| formula | space group | system | expt. | method | remark | result |
|---|---|---|---|---|---|---|
| MgZnAl4O8 | F-43m | -0.75% biaxial strain in the (111) plane | - | PBEsol | doubtful | harmonic mean of the directional hole effective masses 1.074 m_0 |
| TiNb | Cmmm | - | Ti0.5Nb0.5 (alloy, Im-3m): Debye temperature = 236 K (calorimetric, low-temperature specific heat) | MACE-MPA-0 (machine-learned potential) | - | Debye temperature derived from elastic moduli 195.2 K |
| Ag2As2S3Te3 | Cm | - | - | MACE-MPA-0 (machine-learned potential) | - | minimum optical phonon frequency ω_min at the Γ point (imaginary modes negative) -30.34 1/cm |
| PdPtNi6 | P4/mmm | - | - | EAM (force field) | - | C44 99.23 GPa |
| Pb2ZrTiO6 | R3m | - | - | HSE06 | doubtful: the step to a band edge, which was taken from another method's bands, may not hold here | computed E_g 4.10 eV |
| GeF2 | P212121 | - | - | PBE | - | computed minimum direct band gap 4.394 eV |
| BN | - | free-standing 2D crystal, +1% biaxial strain in its plane | - | PBE | - | EA 1.27 eV |
| Pd3Cu3Sn2 | R-3m | - | - | PBE | - | volume 15.5 Å3/atom |
| CdMgSSe | Pmm2 | - | - | PBEsol | - | computed E_g 1.59 eV |
| WCl6 | Im-3m | +0.5% biaxial strain in the (001) plane | - | LDA | - | computed minimum direct band gap 1.961 eV |
| Cu3Al | Pmmn | -2% biaxial strain in the (001) plane | - | r2SCAN | - | lattice parameter a 4.108 Å; lattice constant b 5.031 Å; unit cell dimension c 4.569 Å; ρ 7.655 g/cm³; ⟨d_NN⟩ 2.511 Å; minimum first-shell coordination distance d_min of Al 2.515 Å |
| YC3O6H3 | R3m | on the lattice of NdC3O6H3 | - | HSE06 | - | computed E_g 5.83 eV |
| BaSr2Zr3O9 | Cmmm | - | - | rigid-ion Morse (force field) | - | Hill shear modulus 101.4 GPa; Young's modulus (Voigt–Reuss–Hill average) 256.3 GPa; Poisson's ratio (Voigt–Reuss–Hill average) 0.264; isotropic aggregate V_P 7.534 km/s; aggregate shear-wave velocity V_S 4.266 km/s; Debye temperature derived from elastic moduli 579.1 K |
| Fe2Co3Pt3 | P-4m2 | -0.8% biaxial strain in the (001) plane | - | AM05 | - | density of states within about 0.2 eV of the Fermi energy 0.893 states/eV per atom; spin polarization around the Fermi energy -42.00 %; maximum local spin moment 2.908 μ_B; energy relative to the unstrained structure 1.539 meV per atom; direction-averaged in-plane stress σ_ip (positive for tension) -2.502 GPa |
| SbSeI | Pnma | +0.5% uniaxial strain along [100] | unstrained SbSeI (Pnma): volume = 31.15 Å³/atom (diffraction) | PET-OMAD-S+D3(BJ) (machine-learned potential) | - | volume 28.2 Å3/atom |
| cubic BaSnO3 | Pm-3m | started as Pm-3m | bulk modulus = 178 GPa (cubic perovskite, powder, high-pressure x-ray diffraction) | rigid-ion Morse (force field) | - | K_0 154 GPa |
| BaMnSb2 | I4/mmm | at 4 GPa | BaMnSb2 (I4/mmm) at ambient pressure: volume = 31.22 Å³/atom (diffraction) | SevenNet-0 (machine-learned potential) | - | volume 28.2 Å3/atom |
| AlBNAs | R3m | - | - | PBEsol | - | minimum optical phonon frequency ω_min at the Γ point (imaginary modes negative) 150.9 1/cm |
| YGa2N3 | P-3m1 | - | - | PBE | - | ρ 6.552 g/cm³; ⟨d_NN⟩ 2.226 Å; lattice parameter a 3.218 Å; unit cell dimension c 7.642 Å; average distance from the Ga site to its 6 nearest neighbors 2.210 Å |
| CoPd | Pm-3m | - | - | r²SCAN+rVV10 | doubtful | mean magnitude of the group velocity on the Fermi surface 3.950 10⁵ m/s |
| MoAu7 | Im-3m | - | - | r2SCAN | - | enthalpy of formation 0.24 eV per atom |
| NbMo3Se8 | Pmm2 | - | - | LDA | - | computed E_g 0.00 eV |
| TlBiTeSe | P4/mmm | - | - | SevenNet-l3i5 (machine-learned potential) | - | volume 31.6 Å3/atom |
| CrWN2 | R-3m | - | - | HSE06 | not the ground state | maximum local spin moment 2.455 μ_B |
| GeSiO4 | C2 | -0.8% biaxial strain in the (001) plane | - | PBE | - | volume 15.7 Å3/atom |
| wurtzite ZnO | P63mc | +1.5% uniaxial strain along [11-20] | - | PBE | - | energy relative to the unstrained structure 0.937 meV per atom; σ (uniaxial, tension positive) 1.699 GPa |
| InAlAsSb | R3m | - | - | vdW-DF-C09 | - | volume 29.1 Å3/atom |
| CoNiB | Fmmm | -1.2% biaxial strain in the (100) plane | - | PBEsol | - | volume 8.3 Å3/atom |
| Ti2N2O | Cmc21 | - | - | MACE-MPA-0 (machine-learned potential) | - | minimum optical phonon frequency ω_min at the Γ point (imaginary modes negative) 80.16 1/cm |
| cotunnite-type BaI2 | - | +0.75% uniaxial strain along [100] | - | PBE0 | - | computed minimum direct band gap 5.159 eV |
| Ti2Pt2SSe7 | P3m1 | - | - | PBE+D3(BJ) | - | enthalpy of formation -0.75 eV per atom |
| Ge3SiO8 | P2/m | +2.4% biaxial strain in the (010) plane, other dimensions held | - | PW91 | - | electron band mass 0.25 m_0 |